Q: What does PET-OMAD-S (machine-learned potential) give for rhombohedral Cd3BeS3Se in R3m?
A: The ΔEf is -0.6 eV atom⁻¹.

Q: What does PBEsol+SOC give for LuIn3 in Pm-3m?
A: The density of states N(E) averaged over approximately EF ± 0.2 eV is 0.427 states/eV per atom.

Task: estimate the LAK result for orthorhombic MgNa2Se2 in Ibam (under uniaxial strain of -2.4% in the [001] direction) (remark: doubtful).
Answer: orientationally averaged effective hole mass (harmonic average) 1.183 mₑ

Q: What does LDA give for MgCdZn2O4 in Pmm2 (-2% biaxial strain in the (100) plane) (remark: doubtful)?
A: The ε(0) is 9.

Q: What does r²SCAN give for an atomically thin sheet of ordered Zr0.5Ti0.5Se2?
A: The WF is 5.4 eV.

Task: estimate the HSE06@PBE result for ZnSnO2 in P4mm.
Answer: computed band-gap energy 2.2 eV

Q: What does GGA-PBE give for wurtzite Si0.5Ge0.5?
A: The B0 is 74 GPa.

Q: What does LDA give for TiSiN2O in Cc?
A: The orientationally averaged effective hole mass (harmonic average) is 2.127 mₑ.

Q: What does PBE+D3 give for cubic PbCsBr3?
A: The volume per atom is 42 Å3/atom.
Experiment gives it a volume of 40.45 Å³/atom (diffraction).

Q: What does PBE+D3(BJ) give for zinc-blende GaAs in F-43m (at 3 GPa)?
A: The computed minimum direct band gap is 0.633 eV.
Measurements on GaAs (F-43m) at ambient pressure find a band gap of 1.43 eV (bulk).

Task: estimate the GGA-PBEsol result for Sc4InN5 in R-3m (-0.8% biaxial strain in the (0001) plane).
Answer: εzz (z normal to the (0001) plane) 0.394 %

Task: estimate the PBE+D3(BJ) result for rhombohedral Bi2TeI in R-3m ((0001) plane strained biaxially by +0.75%).
Answer: volume per atom 37 Å3/atom

Task: estimate the GGA-PBEsol result for orthorhombic Zn3CaO4 in Amm2 (remark: without LO-TO splitting).
Answer: ω_max(Γ) 585 cm-1

Task: estimate the PET-OMAD-S+D3(BJ) (machine-learned potential) result for Ga3As2Bi in I-4m2.
Answer: ΔEf -0.1 eV atom⁻¹

Q: What does vdW-DF2 give for trigonal ZnSnSSe in P3m1?
A: The volume per atom is 31 Å3/atom.

Task: estimate the revPBE result for an atomically thin sheet of CrI2 (remark: doubtful).
Answer: orientationally averaged effective hole mass (harmonic average) 0.729 mₑ

Q: What does LAK give for HfZrN2 in P4/mmm (-2% uniaxial strain along [100])?
A: The density of states N(E) averaged over approximately EF ± 0.2 eV is 0.304 states/eV per atom, the mean magnitude of the group velocity on the Fermi surface is 10.21 10⁵ m/s, the energy relative to the unstrained structure is 5.513 meV per atom and the uniaxial tensile stress (negative in compression) is -7.209 GPa.

Q: What does GGA-PBEsol give for orthorhombic NbTi2Hf3N6 in Amm2?
A: The ΔEf is -1.8 eV atom⁻¹.

Task: estimate the MACE-MPA-0 (machine-learned potential) result for orthorhombic ordered CuMnP0.25As0.75 in Amm2 ((001) in-plane biaxial strain of +2%, no out-of-plane cell relaxation) (remark: not the ground state).
Answer: energy relative to the unstrained structure 3.907 meV per atom and average in-plane stress (tensile positive) 2.154 GPa

Task: estimate the GGA-PBEsol result for rhombohedral ordered In0.75Al0.25N in R3m ((10-10) in-plane biaxial strain of -3%, no out-of-plane cell relaxation).
Answer: average distance from each atom to its closest neighbor 2.011 angstrom, shortest N–neighbor distance in the first coordination shell 1.830 angstrom and longest N–neighbour distance in the first coordination sphere 2.134 angstrom

Task: estimate the GGA-PBEsol result for B2 ScRu in Pm-3m (+1% biaxial strain in the (111) plane).
Answer: lowest ω_opt(Γ) (< 0 if imaginary) 213.7 cm-1

Task: estimate the GGA-PBE result for Sc2MgTl in Fm-3m (remark: without LO-TO splitting).
Answer: ω_max(Γ) 240 cm-1

Task: estimate the GGA-PBEsol result for BaFe2Se3 in Cmcm.
Answer: ΔEf -0.8 eV atom⁻¹

Task: estimate the MACE-MPA-0 (machine-learned potential) result for Co2HgCd in Fm-3m (remark: not the ground state).
Answer: lowest ω_opt(Γ) (< 0 if imaginary) 105.8 cm-1